First-principles data

ordered Cd0.2Hg0.8S0.4Se0.6(1 0 0) surface in No. 119, 8.5 Å thick / r2SCAN / theoretical minimum direct band gap: 0.940 eV
Mg3S2Se(1 0 0) surface in No. 71, 9.3 Å thick / WC / theoretical minimum direct band gap: 1.228 eV
beta-PbO2(0 0 1) surface, 3.4 Å thick / r2SCAN / theoretical minimum direct band gap: 1.528 eV
Pb4Se3Te in Imm2, (100) surface, 15.5 Å film / HISS+SOC / theoretical minimum direct band gap: 0.263 eV
Sr2In2O5(1 0 0) surface in No. 12, 19.2 Å thick / r²SCAN+rVV10 / theoretical minimum direct band gap: 2.328 eV
TeSe2 in R-3m, sheet, 1 layer / PBEsol+D3(BJ) / theoretical minimum direct band gap: 1.045 eV
anatase TiO2(1 1 0) surface in No. 141, 5.3 Å thick / PBEsol / theoretical minimum direct band gap: 2.888 eV [experiment: bulk TiO2 (anatase, I41/amd): smallest direct gap = 3.98 eV (experiment quoted from earlier work)]
CsIF6 in R-3, (11-20) surface, 8.1 Å film / HSE06 / theoretical minimum direct band gap: 5.902 eV